First-principles data

crystal & space group & case & method & result & lab value \\
\hline
YNbO$_4$ & P2$_1$ & (100) biaxial strain, ε = -1.6% & PBEsol & lattice parameter along the a axis 5.221 Å; b lattice parameter 5.094 Å; c-axis length 5.248 Å; density 5.905 g/cm3; ⟨d$_{NN}$⟩ 2.016 Å; minimum first-shell coordination distance d$_{min}$ of Nb 1.936 Å & unstrained YNbO4 (C2/c): density = 5.52 g/cm³ \\
wurtzite AlN & P63mc & -1.5% uniaxial strain along [11-20] & PBE & average volume per atom 10.5 Å^3/atom & unstrained AlN (P63mc): volume = 10.43 Å³/atom (diffraction) \\